Calculated properties

When LaOS (Cmce) is calculated with r²SCAN, the elastic tensor component C11 is 141 GPa, the elastic tensor component C12 is 57.4 GPa, the elastic tensor component C13 is 57.3 GPa, the elastic tensor component C22 is 169 GPa, the elastic tensor component C23 is 66.6 GPa and the elastic tensor component C33 is 170 GPa.
We ran r²SCAN on intermetallic BaNi3 (R-3m) and found that its elastic tensor component C11 is 197 GPa, its elastic tensor component C12 is 64.0 GPa, its elastic tensor component C13 is 21.9 GPa, its elastic tensor component C33 is 130 GPa, its elastic tensor component C44 is 9.7 GPa and its elastic tensor component C14 is 3.8 GPa.
When the rubidium yttrium telluride RbYTe2 (P6_3/mmc) is calculated with r²SCAN+rVV10, the elastic tensor component C11 is 55.5 GPa, the elastic tensor component C12 is 20.6 GPa, the elastic tensor component C13 is 19.4 GPa, the elastic tensor component C33 is 54.4 GPa and the elastic tensor component C44 is 20.9 GPa.
When La2TeS2 (P-3m1) is calculated with r²SCAN+rVV10, the elastic tensor component C11 is 90.9 GPa, the elastic tensor component C12 is 52.8 GPa, the elastic tensor component C13 is 42.1 GPa, the elastic tensor component C33 is 79.7 GPa, the elastic tensor component C44 is 35.8 GPa and the elastic tensor component C14 is 3.2 GPa.
We ran r²SCAN+U on MgVSi2O6 (C2/c) and found that its elastic tensor component C11 is 213 GPa, its elastic tensor component C12 is 104 GPa, its elastic tensor component C13 is 88.8 GPa, its elastic tensor component C22 is 171 GPa, its elastic tensor component C23 is 71.4 GPa and its elastic tensor component C33 is 224 GPa.
When ordered La3NSe1.5S0.5 (C2/m) is calculated with r²SCAN, the elastic tensor component C11 is 144 GPa, the elastic tensor component C12 is 52.1 GPa, the elastic tensor component C13 is 63.6 GPa, the elastic tensor component C22 is 144 GPa, the elastic tensor component C23 is 63.1 GPa and the elastic tensor component C33 is 138 GPa.
When Zr6BI12 (R-3) is calculated with r²SCAN+rVV10, the elastic tensor component C11 is 52.1 GPa, the elastic tensor component C12 is 12.3 GPa, the elastic tensor component C13 is 9.2 GPa, the elastic tensor component C33 is 36.3 GPa, the elastic tensor component C44 is 16.1 GPa and the elastic tensor component C14 is 0.2 GPa.
When TaAs (tantalum arsenide) (P-6m2) is calculated with r²SCAN, the elastic tensor component C11 is 262 GPa, the elastic tensor component C12 is 107 GPa, the elastic tensor component C13 is 148 GPa, the elastic tensor component C33 is 380 GPa and the elastic tensor component C44 is 186 GPa.
Measurements on GaS (P63/mmc) find a C11 of 157 GPa (β, single crystal, Brillouin scattering), a C12 of 35.7 GPa (single crystal), a C13 of 15 GPa (295 K, ultrasound), a C33 of 36 GPa and a C44 of 8.1 GPa (β, single crystal, Brillouin scattering). We ran r²SCAN+rVV10 on beta-GaS (P63/mmc) and found that its elastic tensor component C11 is 124 GPa, its elastic tensor component C12 is 32.8 GPa, its elastic tensor component C13 is 10.2 GPa, its elastic tensor component C33 is 36.9 GPa and its elastic tensor component C44 is 9.9 GPa.
We ran r²SCAN on Zr2Ru5SiB2 (P4/mbm) and found that its elastic tensor component C11 is 446 GPa, its elastic tensor component C12 is 204 GPa, its elastic tensor component C13 is 144 GPa, its elastic tensor component C33 is 479 GPa, its elastic tensor component C44 is 116 GPa and its elastic tensor component C66 is 164 GPa.
When SrSnO3 (strontium stannate) (P2_1/c) is calculated with r²SCAN, the elastic tensor component C11 is 222 GPa, the elastic tensor component C12 is 67.2 GPa, the elastic tensor component C13 is 79.8 GPa, the elastic tensor component C22 is 194 GPa, the elastic tensor component C23 is 83.3 GPa and the elastic tensor component C33 is 223 GPa.
We ran r²SCAN on the lanthanum platinum indium germanide La3Pt4In2Ge2 (P-3m1) and found that its elastic tensor component C11 is 152 GPa, its elastic tensor component C12 is 102 GPa, its elastic tensor component C13 is 71.2 GPa, its elastic tensor component C33 is 98.6 GPa, its elastic tensor component C44 is 33.7 GPa and its elastic tensor component C14 is -1.6 GPa.
When the niobium telluride Nb7Te12 (C2/m) is calculated with r²SCAN+rVV10, the elastic tensor component C11 is 115 GPa, the elastic tensor component C12 is 28.9 GPa, the elastic tensor component C13 is 23.2 GPa, the elastic tensor component C22 is 115 GPa, the elastic tensor component C23 is 23.2 GPa and the elastic tensor component C33 is 66.2 GPa.
When the copper scandium tin sulfide CuScSnS3 (P2_1/m) is calculated with r²SCAN, the elastic tensor component C46 is 2.2 GPa.
When the silver cadmium vanadium oxide AgCdVO4 (Pnma) is calculated with r²SCAN, the elastic tensor component C11 is 147 GPa, the elastic tensor component C12 is 81.5 GPa, the elastic tensor component C13 is 84.0 GPa, the elastic tensor component C22 is 154 GPa, the elastic tensor component C23 is 82.3 GPa and the elastic tensor component C33 is 145 GPa.
When Sr2Pt6SiSb (C2/m) is calculated with r²SCAN, the elastic tensor component C44 is 51.1 GPa, the elastic tensor component C55 is 31.2 GPa, the elastic tensor component C66 is 41.5 GPa, the elastic tensor component C15 is -4.9 GPa, the elastic tensor component C25 is -22.2 GPa and the elastic tensor component C35 is -10.2 GPa.
We ran r²SCAN on cubic perovskite AgMgF3 and found that its elastic tensor component C11 is 169 GPa, its elastic tensor component C12 is 54.8 GPa and its elastic tensor component C44 is 37.5 GPa.
When C6H3B3F9K3 (P-1) is calculated with r²SCAN+rVV10, the elastic tensor component C11 is 33.7 GPa, the elastic tensor component C12 is 16.4 GPa, the elastic tensor component C13 is 22.5 GPa, the elastic tensor component C22 is 36.5 GPa, the elastic tensor component C23 is 14.5 GPa and the elastic tensor component C33 is 32.3 GPa.
We ran r²SCAN on Mg2SnO4 (magnesium orthostannate) (Pbam) and found that its elastic tensor component C11 is 303 GPa, its elastic tensor component C12 is 77.6 GPa, its elastic tensor component C13 is 41.7 GPa, its elastic tensor component C22 is 274 GPa, its elastic tensor component C23 is 101 GPa and its elastic tensor component C33 is 326 GPa.
When intermetallic Lu3Ru (Pnma) is calculated with r²SCAN, the elastic tensor component C44 is 31.0 GPa, the elastic tensor component C55 is 43.9 GPa and the elastic tensor component C66 is 43.1 GPa.
When the calcium bismuth gold selenide CaBiAuSe3 (P2_1/m) is calculated with r²SCAN+rVV10, the elastic tensor component C44 is 9.9 GPa, the elastic tensor component C55 is 8.4 GPa, the elastic tensor component C66 is 59.2 GPa, the elastic tensor component C15 is -4.0 GPa, the elastic tensor component C25 is -2.7 GPa and the elastic tensor component C35 is -1.1 GPa.
We ran r²SCAN on Sm2As4O9 (P-1) and found that its elastic tensor component C11 is 129 GPa, its elastic tensor component C12 is 32.7 GPa, its elastic tensor component C13 is 10.4 GPa, its elastic tensor component C22 is 117 GPa, its elastic tensor component C23 is 14.2 GPa and its elastic tensor component C33 is 50.8 GPa.
When PdCuAl (Cmcm) is calculated with r²SCAN, the elastic tensor component C11 is 188 GPa, the elastic tensor component C12 is 137 GPa, the elastic tensor component C13 is 165 GPa, the elastic tensor component C22 is 245 GPa, the elastic tensor component C23 is 104 GPa and the elastic tensor component C33 is 240 GPa.
When the magnesium manganese tin oxide Mg2MnSnO6 (R3) is calculated with r²SCAN+U, the elastic tensor component C15 is -5.0 GPa.
When intermetallic Sc4PtAg3 (P4/mmm) is calculated with r²SCAN, the elastic tensor component C11 is 138 GPa, the elastic tensor component C12 is 84.2 GPa, the elastic tensor component C13 is 83.5 GPa, the elastic tensor component C33 is 127 GPa, the elastic tensor component C44 is 48.0 GPa and the elastic tensor component C66 is 44.3 GPa.
We ran r²SCAN on intermetallic ZrCuAg2 (Pmm2) and found that its elastic tensor component C11 is 139 GPa, its elastic tensor component C12 is 96.6 GPa, its elastic tensor component C13 is 99.9 GPa, its elastic tensor component C22 is 132 GPa, its elastic tensor component C23 is 109 GPa and its elastic tensor component C33 is 129 GPa.
When intermetallic SrPt4Ga2Al (R-3m) is calculated with r²SCAN, the elastic tensor component C11 is 206 GPa, the elastic tensor component C12 is 120 GPa, the elastic tensor component C13 is 71.8 GPa, the elastic tensor component C33 is 114 GPa, the elastic tensor component C44 is 39.1 GPa and the elastic tensor component C14 is 0.8 GPa.
When intermetallic Ba2Ca3Pd2 (C2/m) is calculated with r²SCAN, the elastic tensor component C11 is 26.3 GPa, the elastic tensor component C12 is 19.3 GPa, the elastic tensor component C13 is 11.2 GPa, the elastic tensor component C22 is 41.7 GPa, the elastic tensor component C23 is 16.4 GPa and the elastic tensor component C33 is 33.1 GPa.
We ran r²SCAN+rVV10 on C10H5F3N4S (P-1) and found that its elastic tensor component C11 is 28.1 GPa, its elastic tensor component C12 is 10.2 GPa, its elastic tensor component C13 is 10.1 GPa, its elastic tensor component C22 is 18.4 GPa, its elastic tensor component C23 is 2.8 GPa and its elastic tensor component C33 is 49.7 GPa.
We ran r²SCAN on ordered Ca2Mg0.5Zn0.5 (P4/mmm) and found that its elastic tensor component C11 is 44.9 GPa, its elastic tensor component C12 is 10.7 GPa, its elastic tensor component C13 is 18.5 GPa, its elastic tensor component C33 is 35.4 GPa, its elastic tensor component C44 is 21.9 GPa and its elastic tensor component C66 is 15.5 GPa.
When the rubidium chromium selenide RbCr5Se8 (C2/m) is calculated with r²SCAN, the elastic tensor component C11 is 92.4 GPa, the elastic tensor component C12 is 29.1 GPa, the elastic tensor component C13 is 30.6 GPa, the elastic tensor component C22 is 119 GPa, the elastic tensor component C23 is 30.8 GPa and the elastic tensor component C33 is 87.2 GPa.
We ran r²SCAN on TaMnNi4 (F-43m) and found that its elastic tensor component C11 is 353 GPa, its elastic tensor component C12 is 149 GPa and its elastic tensor component C44 is 137 GPa.